First-principles data

According to LDA+U, by the generalised Bloch theorem, Ni2Ge3O8 (Cmce) has an E(lowest collinear) − E(spin spiral) via the generalized Bloch theorem of 0.5 meV per magnetic atom and a spin-spiral period from the generalized Bloch theorem of 17 angstrom.
According to HSE06 hybrid DFT, CaGeO3 wollastonite (P-1) has an atomic volume of 14.6 Å3/atom. In the lab, CaGeO3 (P-1) shows a volume of 14.31 Å³/atom (diffraction).